DFT results

DFT (PBE) predicts that Pb2TiHfO6 in Pmm2 (-2% biaxial strain in the (001) plane) (remark: doubtful) has a harmonic mean of the directional hole effective masses of 0.464 m0. WC predicts that C15 CaIr$_2$ has an average DOS within approximately ±0.2 eV of the Fermi level of 1.007 states/eV per atom. PBE+D4 predicts that As$_3$GaIn$_2$ in I$\bar{4}$m2 ((001)-plane biaxial strain: +2.4%) has a volume of 27.3 A^3/atom. DFT-LDA gives ordered In$_{0.5}$Ga$_{0.5}$N in P3m1 a lowest ω$_{opt}$(Γ) (< 0 if imaginary) of 102.2 cm-1. DFT (PBE) predicts that ordered AlP$_{0.5}$As$_{0.25}$Sb$_{0.25}$ in Amm2 has an electron effective mass of 0.29 m0. SevenNet-0 (machine-learned potential) gives δ2-molybdenum mononitride ((0001)-plane biaxial strain: +2.25%) an elastic strain energy of 17.70 meV per atom and an avg. in-plane stress (+ = tension) of 11.96 GPa. DFT (PBEsol) gives MnFeGa4O8 in F-43m (-3.6% uniaxial strain along [110], other dimensions held) (remark: not the ground state) a largest local spin magnetic moment μ$_{spin}$ of 4.341 μB, an elastic strain energy of 13.41 meV per atom and a uniaxial stress σ (positive in tension) of -11.06 GPa. DFT (PBEsol) predicts that WMoSe6 in P4mm (remark: without LO-TO splitting) has a highest phonon wavenumber at q = 0 (without LO–TO splitting) of 355 cm-1. DFT (r2SCAN) predicts that ordered K$_{0.5}$Li$_{0.5}$TaO$_3$ in R32 (remark: without LO-TO splitting) has a highest phonon wavenumber at q = 0 (without LO–TO splitting) of 943 cm-1. r2SCAN+rVV10 gives rhombohedral diantimony triselenide in R$\bar{3}$m a volume of 27.2 A^3/atom. As measured, Sb2Se3 (Pnma) has a volume of 27.09 Å³/atom (diffraction). DFT (PBE) predicts that Ca$_2$O$_6$SnTi in P4/mmm has a ρ of 4.525 g/cm^3, a mean NN distance of 2.114 Å, a lattice parameter a of 3.983 Å, a unit cell dimension c of 7.928 Å and an average of the 12 shortest interatomic distances from the Ca site of 2.813 Å. MACE-MPA-0+D3(BJ) (machine-learned potential) predicts that Al$_2$HfO$_6$Pb in Imm2 has a volume of 10.7 A^3/atom. DFT (PBEsol) gives AlAsB$_2$P$_2$ in I$\bar{4}$m2 a lowest ω$_{opt}$(Γ) (< 0 if imaginary) of 142.1 cm-1. GFN1-xTB (tight binding) gives ordered Sn$_{0.125}$Ge$_{0.625}$Si$_{0.25}$ in R3m (P = 4.5 GPa) a volume of 23.3 A^3/atom. DFT (PBEsol) predicts that HfTiZr2O8 in I-42m (+3% biaxial strain in the (100) plane) (remark: doubtful) has an electron effective mass of 2.89 m0. DFT (PBE) predicts that ordered AlP$_{0.5}$As$_{0.5}$ in P3m1 (ε_[0001] = -1%, uniaxial) has a calculated bandgap of 1.69 eV. mBJ predicts that ordered Cd$_{0.5}$Zn$_{0.5}$Te in P3m1 has an electron effective mass of 0.16 m0. DFT (PBE) gives 4H-carborundum (remark: without LO-TO splitting) a highest phonon wavenumber at q = 0 (without LO–TO splitting) of 898 cm-1. In experiments on SiC (3-layer polytype, F-43m), the highest zone-centre phonon is 795 cm⁻¹ (Raman). DFT (PBEsol) gives monoclinic NaLi₂Sc₃N₃Cl₃ in Cm (+2.4% biaxial strain in the (010) plane) (remark: doubtful) an electron effective mass of 0.91 m0. HSE06@PBE predicts that Ga2PAs in P3m1 (+2.4% biaxial strain in the (0001) plane) has a calculated direct band gap of 1.211 eV. Experimentally, GaP0.5As0.5 (alloy, F-43m) has a smallest direct gap of 2.04 eV (polycrystal, 1e+17 carriers per cm³, 300 K, electroreflectance). PBE+D4 gives high tridymite (silicon(IV) oxide) a calculated bandgap of 5.29 eV. Experimentally, SiO2 (quartz, P3121) has a band gap of 9.0 eV (approximate). DFT (r2SCAN) predicts that diopside (calcium magnesium disilicate) ((001)-plane biaxial strain: -1%) has a lattice parameter a of 9.653 Å, a b-axis lattice constant of 8.821 Å, a unit cell dimension c of 5.269 Å, a ρ of 3.326 g/cm^3, a mean NN distance of 1.726 Å and a smallest first-neighbour distance of oxygen of 1.588 Å. As measured, CaMgSi2O6 (C2/c) has a = 9.747, b = 8.932, c = 5.249 Å (powder XRD, on the paper's own axes). As measured, unstrained CaMgSi2O6 (diopside, monoclinic, C2/c) has a density of 3.3 g/cm³. SevenNet-l3i5 (machine-learned potential) gives Ba$_2$MnO$_6$Ti in Fm$\bar{3}$m (remark: not the ground state) a volume of 12.9 A^3/atom. rev-vdW-DF2 gives O$_2$SnZn in P4mm a lowest ω$_{opt}$(Γ) (< 0 if imaginary) of 145.8 cm-1.